First-principles data

## calcite-type AlBO3 [R-3c]
HSE06+D3 results
net moment: 0.00 μB per atom

## K4SnO4 [P-1]
r²SCAN results
shear modulus: 16 GPa
Young's modulus: 41 GPa

## CeHfO4 [No. 115]
HSE06 results
net moment: 0.00 μB per atom

## AlSb [No. 186], temperature: 300
r²SCAN+rVV10 results
lattice thermal conductivity in its best direction at 300 K by the Boltzmann equation in r2SCAN: 46.35 W/(m K)
mean lattice thermal conductivity with one isotope of each element at 300 K by the Boltzmann equation in r2SCAN: 43.47 W/(m K)
share of the heat-carrying phonons' scattering that is by four-phonon collisions at 300 K by the Boltzmann equation in r2SCAN: 20.9 %
free path beyond which half of the heat is carried at 300 K by the Boltzmann equation in r2SCAN: 303.7 nm
lattice thermal conductivity along a at 300 K by the Boltzmann equation in r2SCAN: 46.35 W/(m K)
lattice thermal conductivity along b at 300 K by the Boltzmann equation in r2SCAN: 46.35 W/(m K)
lab value: AlSb (F-43m): thermal conductivity = 60 W/(m K) (298 K, undoped)

## Tl2PdAs4Se6S2 [P-1]
r²SCAN+rVV10 results
energy of formation: -0.24 eV per atom

## Mo2SiTeSe5 [P2]
r²SCAN+rVV10 with independent particles and HSE06's gap, where absorption reaches 1 per μm results
photon energy at which absorption reaches 1 per μm: 1.79 eV

## antiperovskite MgNi3C
r²SCAN, at 300 K with vibrations results
volume at 300 K with vibrations by r2SCAN: 10.96 Å³ per atom

## Ga19P7Se13 [No. 8]
r²SCAN+rVV10 results
energy of formation: -0.60 eV per atom

## Cd2GeSiAs2P2 [P1]
r²SCAN results
net moment: 0.00 μB per atom

## LaYSn2O7(010) surface [No. 74]
r²SCAN results
surface energy: 1.32 J/m²

## olivine LiNiAsO4
r²SCAN+U results
net moment: 0.00 μB per atom

## Ti2GaB2 [No. 187]
PBEsol results
density: 5.33 g/cm³
energy above competing phases: 14 meV/atom
states at Fermi level: 0.31 per eV per atom

## SrNiH3(110) surface [No. 221], spin polarization neglected
r²SCAN results
work function: 2.77 eV

## AgCdAlTeSe2 [No. 20]
r²SCAN with the gap of HSE06, with independent particles results
film's extinction coefficient k at 248 nm: 1.46
film's refractive index n at 248 nm: 2.85

## Gd2SbO2 [No. 64]
r²SCAN results
density: 7.56 g/cm³
energy above competing phases: -52 meV/atom
cohesive energy: 6.16 eV/atom

## SrPb4Se5 [No. 166]
r²SCAN+rVV10 results
bulk modulus: 53 GPa

## antifluorite Rh2P
r²SCAN results
shear modulus: 93 GPa
Young's modulus: 248 GPa

## AgScGeSe3 [R3m]
r²SCAN results
density: 5.36 g/cm³
energy above competing phases: 58 meV/atom
cohesive energy: 3.95 eV/atom

## RuGa3 [No. 136], temperature: 300
HSE06 results
lattice thermal conductivity in its best direction at 300 K by the Boltzmann equation in HSE06: 6.80 W/(m K)
mean lattice thermal conductivity with one isotope of each element at 300 K by the Boltzmann equation in HSE06: 6.67 W/(m K)
share of the heat-carrying phonons' scattering that is by four-phonon collisions at 300 K by the Boltzmann equation in HSE06: 4.8 %
free path beyond which half of the heat is carried at 300 K by the Boltzmann equation in HSE06: 58.3 nm
lattice thermal conductivity along a at 300 K by the Boltzmann equation in HSE06: 6.80 W/(m K)
lattice thermal conductivity along b at 300 K by the Boltzmann equation in HSE06: 6.80 W/(m K)
lab value: thermal conductivity = 7 W/(m K) (300 K, less the electrons' part, lattice part)

## Pt2US4 [No. 88]
r²SCAN results
shear modulus: 26 GPa
Young's modulus: 73 GPa

## Ag3HgPO4 [P1]
HSEsol results
energy of formation: -1.10 eV per atom

## SrAgAl4Si2(10-14) surface [No. 166]
r²SCAN results
work function: 3.84 eV

## Ti2RhIr3Zn2 [No. 224]
r²SCAN results
energy of formation: -0.82 eV per atom

## Cs2Rb3KTa2O8 [No. 146]
PBE0 results
energy of formation: -2.26 eV per atom

## K2Cr3Hf4Si3O24 [C2]
PBE0 results
calculated band gap: 3.88 eV

## Ni3Rh8(201) surface [No. 12]
r²SCAN results
surface energy: 2.56 J/m²

## W7MoSe16(10-13) surface [No. 187]
r²SCAN+rVV10 results
remark: may be polar
surface energy: 0.95 J/m²

## Rb2ZnAlAs2Br [No. 119]
r²SCAN results
shear modulus: 17 GPa
Young's modulus: 43 GPa

## chalcopyrite CdGeAs2(101) surface [No. 122]
r²SCAN+rVV10 results
surface energy: 0.81 J/m²

## VPO4 [No. 63], temperature: 300
Boltzmann equation in PET-OMat, on a structure that the potential relaxed and DFT didn't results
share of the lattice thermal conductivity that is tunnelling between modes at 300 K by the Boltzmann equation in a learned potential: 1.70 %
share of the heat-carrying phonons' scattering that is by four-phonon collisions at 300 K by the Boltzmann equation in a learned potential: 4.3 %
free path beyond which half of the heat is carried at 300 K by the Boltzmann equation in a learned potential: 37.2 nm
lattice thermal conductivity along a at 300 K by the Boltzmann equation in a learned potential: 18.90 W/(m K)
lattice thermal conductivity along b at 300 K by the Boltzmann equation in a learned potential: 15.02 W/(m K)
lattice thermal conductivity along c at 300 K by the Boltzmann equation in a learned potential: 14.67 W/(m K)

## Li5SiSb4 [C2/m]
r²SCAN results
ratio of the second-greatest to the greatest of the three principal plasma energies: 0.79
share of sunlight that a flat surface absorbs: 32 %
transmittance of daylight through a film 10 nm thick: 39 %
plasmonic quality −ε1/ε2 at 532 nm: 1.84
reflectance at 532 nm: 61 %
contrast of the reflectance between polarisations at 532 nm: 70 points

## Sr9Ni7O21 [No. 167]
r²SCAN+U results
density: 5.49 g/cm³
energy above competing phases: 3 meV/atom